Simulation summary

[r²SCAN] Y3PdLi2 (space group P4/mmm, No. 123): a-axis lattice constant = 3.617 Å, unit-cell edge length c = 11.15 Å, volumetric mass density = 4.406 g/cm³, mean nearest-neighbour distance = 3.126 Å, avg. distance from Li to its 8 NNs = 3.224 Å
[r²SCAN] KNa4CuO2Se (space group P4/mmm, No. 123): a-axis lattice constant = 4.623 Å, unit-cell edge length c = 8.712 Å, volumetric mass density = 2.726 g/cm³, mean nearest-neighbour distance = 2.275 Å
[r²SCAN] Sn3Si7 (space group I-4m2, No. 119), (001) plane strained biaxially by -0.5%: a-axis lattice constant = 4.040 Å, unit-cell edge length c = 29.25 Å, volumetric mass density = 3.845 g/cm³, mean nearest-neighbour distance = 2.465 Å, distance from silicon to the closest atom in its first coordination shell = 2.399 Å, largest Si–ligand distance in the first coordination shell = 2.557 Å
[r²SCAN] KCuS (space group Pnma): a-axis lattice constant = 10.77 Å, unit cell dimension b = 5.243 Å, unit-cell edge length c = 6.247 Å, volumetric mass density = 2.536 g/cm³, mean nearest-neighbour distance = 2.479 Å
[r²SCAN] IrCo3GeSi3 (space group R3, No. 146): a-axis lattice constant = 6.383 Å, unit-cell edge length c = 7.926 Å, volumetric mass density = 9.368 g/cm³, mean nearest-neighbour distance = 2.341 Å
[r²SCAN] SrRu2Ge2 (space group I4/mmm, No. 139): a-axis lattice constant = 4.320 Å, unit-cell edge length c = 10.32 Å, volumetric mass density = 7.497 g/cm³, mean nearest-neighbour distance = 2.616 Å
[HSE06] InAlPAs (space group Cc): a-axis lattice constant = 8.186 Å, unit cell dimension b = 8.186 Å, unit-cell edge length c = 7.047 Å, volumetric mass density = 4.263 g/cm³, mean nearest-neighbour distance = 2.443 Å, lattice angle β of the conventional cell = 125.2 deg
[r²SCAN] GaAlPSb (space group Pmm2, No. 25), (010) plane strained biaxially by +3%: a-axis lattice constant = 4.045 Å, unit cell dimension b = 4.228 Å, unit-cell edge length c = 5.995 Å, volumetric mass density = 4.040 g/cm³, mean nearest-neighbour distance = 2.497 Å, distance from aluminum to the closest atom in its first coordination shell = 2.433 Å
[r²SCAN] LiGaSe2 (space group I-42d, No. 122): a-axis lattice constant = 5.872 Å, unit-cell edge length c = 10.83 Å, volumetric mass density = 4.173 g/cm³, mean nearest-neighbour distance = 2.447 Å; vs lab value: a = 5.863, c = 10.732 Å (single crystal, 296 K, single-crystal X-ray diffraction); LiGaSe2 (Pna21): density 4.24 g/cm³ (single crystal, calculated from X-ray cell)
[r²SCAN] SnGe5 (space group Imm2, No. 44): a-axis lattice constant = 4.117 Å, unit cell dimension b = 12.36 Å, unit-cell edge length c = 5.835 Å, volumetric mass density = 5.392 g/cm³, mean nearest-neighbour distance = 2.486 Å
[r²SCAN] Ga2BN2P (space group Imm2, No. 44), -1% [001] uniaxial strain: a-axis lattice constant = 3.216 Å, unit cell dimension b = 9.346 Å, unit-cell edge length c = 4.626 Å, volumetric mass density = 4.998 g/cm³, mean nearest-neighbour distance = 1.789 Å, distance from phosphorus to the closest atom in its first coordination shell = 1.985 Å
[r²SCAN] hexagonal YSi2, +2.4% [1-100] uniaxial strain: a-axis lattice constant = 4.120 Å, unit-cell edge length c = 4.010 Å, volumetric mass density = 4.217 g/cm³, mean nearest-neighbour distance = 2.574 Å, distance from yttrium to the closest atom in its first coordination shell = 3.047 Å, largest Y–ligand distance in the first coordination shell = 3.158 Å; vs lab value: unstrained YSi2 (AlB2 type, P6/mmm): a = 3.85, c = 4.14 Å; unstrained YSi2 (hexagonal, P6/mmm): density 4.265 g/cm³ (X-ray)